{"formula": "ErVO4", "sg": "I41/amd", "xc": "vdW-DF2", "remark": "4f levels left out", "computed minimum direct band gap [eV]": 2.72}
{"formula": "EuMg2Sb2", "sg": "P-3m1, No. 164", "xc": "r2SCAN+rVV10, corrected for spin-orbit coupling", "computed band gap [eV]": 0.00}
{"formula": "MoSi2-type Hf2Cu", "sg": "I4/mmm", "xc": "HSEsol", "E_f [eV per atom]": -0.14}
{"formula": "shandite Co3Sn2S2", "xc": "revPBE", "average volume per atom [Å³ per atom]": 16.1, "measured": "volume 15.54 Å³/atom (diffraction)"}
{"formula": "Cr3Si", "sg": "Pm-3n, No. 223", "xc": "BLYP", "c33 [GPa]": 418, "c44 [GPa]": 119, "c66 [GPa]": 119, "measured": "C44 128.7 GPa (single crystal, ultrasonic wave speeds)"}
{"formula": "B2 TiOs", "sg": "Pm-3m", "xc": "DFT-LDA", "lattice parameter along the a axis [Å]": 3.040, "measured": "a = 3.08 Å (diffraction)"}
{"formula": "CsInCl3", "sg": "I4/m, No. 87", "case": "on the r2SCAN+rVV10 structure", "xc": "HSE06 with spin-orbit coupling", "computed minimum direct band gap [eV]": 2.69, "measured": "optical gap 3.0 eV (charge-ordered distorted double perovskite, 300 K, optical absorbance)"}
{"formula": "α-SrTa2O6", "xc": "revPBE", "lattice parameter along the a axis [Å]": 11.232, "lattice parameter b [Å]": 7.745, "cell length c [Å]": 5.717, "measured": "a = 11.013, b = 7.632, c = 5.621 Å (diffraction, on the paper's own axes)"}
{"formula": "LaIr3", "sg": "R-3m", "xc": "BEEF-vdW", "lattice parameter along the a axis [Å]": 5.432, "cell length c [Å]": 26.799, "measured": "a = 5.32, c = 26.34 Å (rhombohedral PuNi3 type, hexagonal setting, diffraction)"}
{"formula": "filled skutterudite CeFe4P12", "sg": "Im-3, No. 204", "xc": "r2SCAN+rVV10", "bulk modulus K [GPa]": 173, "measured": "bulk modulus 162 GPa (filled skutterudite, high-pressure X-ray diffraction)"}
{"formula": "Ag2Nb(S2)(P2S6)", "sg": "Pnma, No. 62", "xc": "r2SCANh", "computed band gap [eV]": 2.58}
{"formula": "Li2B4O7", "sg": "I4_1cd, No. 110", "xc": "HSE06+D3", "computed minimum direct band gap [eV]": 8.02, "measured": "optical gap 7.3 eV (absorption edge)"}
{"formula": "Ca12Al14O33", "sg": "I-4", "xc": "r2SCAN meta-GGA", "remark": "the highest of several in any direction", "LO phonon frequency at Γ [cm-1]": 935}
{"formula": "SrMg3SiN4", "sg": "I4_1/a, No. 88", "xc": "B3LYP", "computed minimum direct band gap [eV]": 4.58}
{"formula": "β-LiGaO2", "xc": "r2SCAN+D3", "static dielectric constant": 6.5, "measured": "static permittivity 8.5 (for longitudinal-wave transducer element)"}
{"formula": "L10 FePt", "sg": "P4/mmm, No. 123", "xc": "optB86b-vdW", "lattice parameter along the a axis [Å]": 2.736, "cell length c [Å]": 3.648, "measured": "a = 2.719, c = 3.722 Å (ordered FePt, small tetragonal cell)"}
{"formula": "chalcopyrite CuGaS2", "xc": "r2SCAN meta-GGA", "lattice parameter along the a axis [Å]": 5.322, "cell length c [Å]": 10.510, "measured": "a = 5.36, c = 10.49 Å (chalcopyrite, 298 K)"}
{"formula": "CoTa2O6", "sg": "P4_2/mnm, No. 136", "case": "on the r2SCAN+D3 structure", "xc": "HSE06 hybrid DFT", "remark": "on the structure from r²SCAN+D3, of the electrons alone, at long wavelengths", "real part of the refractive index": 2.19, "birefringence Δn": 0.0743}
{"formula": "monoclinic TlGaSe2", "xc": "revPBE+D3", "remark": "D3 may have made this false; it relaxed far from the starting structure", "computed band gap [eV]": 1.48, "measured": "band gap 1.93 eV (indirect)"}
{"formula": "alpha-BeH2", "sg": "Ibam, No. 72", "xc": "rev-vdW-DF2", "computed minimum direct band gap [eV]": 5.48}
{"formula": "A15 Cr3Ga", "xc": "r2SCAN+D4", "remark": "in its own antiferromagnetic order", "net spin moment [μB per atom]": 0.00}
{"formula": "Pb2MnO4", "sg": "P-42_1c, No. 114", "case": "on the r2SCAN+U structure", "xc": "r2SCANh", "computed minimum direct band gap [eV]": 2.61}
{"formula": "perovskite KMgF3", "sg": "Pm-3m", "xc": "DFT-LDA", "c33 [GPa]": 167, "c44 [GPa]": 49.4, "c66 [GPa]": 49.4, "measured": "C44 50 GPa (298 K, ultrasonic pulse superposition)"}
{"formula": "chalcopyrite LiInTe2", "xc": "r2SCAN+D4", "E_f [eV per atom]": -0.77}